Calculated properties

LiSr2Cu3Se4 in Pmc21, interstitial H
functional: r2SCAN+rVV10, against HSE06's band edges
energy separation between the deepest defect level and the nearest band edge: 0.84 eV
donor depth below E_c: 1.51 eV
energy of the defect's acceptor level (E_VBM = 0): 1.08 eV

RhSnTe2 in R-3m
functional: r²SCAN
total magnetic moment per atom: 0.00 μB per atom

K8Sb2O9 in C2/m
functional: r²SCAN
ΔE_f: -1.63 eV per atom

brannerite-type zinc metavanadate
functional: r2SCAN+U
theoretical smallest valence-to-conduction band separation at the same k-point: 2.67 eV
experiment: smallest direct gap 2.6 eV (powder, diffuse reflectance)

MgMo4B4 in Pmmn
functional: r2SCAN+rVV10
total magnetic moment per atom: 0.00 μB per atom

Na3MoO4Cl in P4/nmm
functional: r²SCAN
mean atomic volume: 16.4 A^3/atom
experiment: volume 16.66 Å³/atom (296 K, diffraction)

SrCCl in C2/m
functional: r2SCAN+rVV10
total magnetic moment per atom: 0.00 μB per atom

K₂NiP (potassium nickel phosphide) in #63
functional: r²SCAN
total magnetic moment per atom: 0.12 μB per atom

ScWReO₈ (scandium tungsten rhenium oxide) in #156
functional: rev-vdW-DF2
density: 4.93 g/cc
formation energy ΔE_cp relative to the most competing phases: 0 meV per atom

La₂AsO₂ in #64
functional: HSE
theoretical smallest valence-to-conduction band separation at the same k-point: 1.73 eV

Li₂SiS₃ in #36
functional: r2SCAN+rVV10
density: 1.98 g/cc
formation energy ΔE_cp relative to the most competing phases: -14 meV per atom
cohesion energy: 4.09 eV per atom
experiment: density 1.97 g/cm³ (equilibrium orthorhombic, calculated from lattice parameters)

CuAlTeSe in #24
functional: HSE06+D3
total magnetic moment per atom: 0.00 μB per atom

GaAlS₃ (gallium aluminum sulfide) in #9
functional: r²SCAN
density: 2.92 g/cc
formation energy ΔE_cp relative to the most competing phases: 9 meV per atom
cohesion energy: 4.08 eV per atom

potassium hydrogen fluoride (KHF₂) in #205, (100)-oriented surface
functional: r2SCAN+rVV10
ionization potential (IP): 8.24 eV

CsCl-type LaAg
functional: GGA-PBE
mean atomic volume: 28.1 A^3/atom
experiment: volume 26.58 Å³/atom (diffraction)

Li₃NbSe₄ (lithium niobium selenide) in #215
functional: r2SCAN+rVV10
ΔE_f: -1.12 eV per atom

Mg₂BiI (magnesium bismuth iodide) in #122, point defect Hᵢ
functional: r2SCAN+rVV10, against HSE06's band edges
energy of the defect's acceptor level (E_VBM = 0): 0.90 eV
energy separation between the deepest defect level and the nearest band edge: 0.65 eV

CsAu2Ge2 in I4/mmm, (001) surface
functional: GGA-PBE
remark: perhaps lowered by a distortion
surface energy per unit area: 0.22 J/m2

intermetallic Th₅Sn₄ in #193
functional: GGA-PBE
ΔE_f: -0.59 eV per atom

intermetallic ErMgGa in #189
functional: r²SCAN
mean atomic volume: 21.8 A^3/atom

SrCrO4 in P21/m, (110) surface
functional: band alignment in G0W0 (on r2SCAN's bands)
G₀W₀ ionisation potential (IP): 8.77 eV
G0W0 electron affinity of the most stable surface: 3.89 eV

Ge in Si(001) at +4% strain under Sb at Δμ = −0.2 eV
functional: LDA
surface energy γ: 0.618 J/m2
clearing chemical potential: -0.956 eV
average surface stress τ_avg: 0.444 N/m
distance to the nearest phase boundary: 0.70 eV
segregation energy E_seg: -0.0581 eV

Ba₂VN₃ (barium vanadium nitride) in #64
functional: r²SCAN
crystal elongation from the Wulff construction: 1.26
Wulff shape flatness: 1.52
Wulff area ratio A_{hkl}/A_total for the dominant form: 46 %
average surface energy γ_avg of the Wulff particle: 0.72 J/m2
formation energy of a 5 nm nanoparticle: -1.177 eV per atom
degree of sphericity of the equilibrium crystal habit: 0.82

MoIrCu in P2/m
functional: r²SCAN
density: 13.93 g/cc
formation energy ΔE_cp relative to the most competing phases: 115 meV per atom
cohesion energy: 5.66 eV per atom
density of states at the Fermi level: 0.53 per eV per atom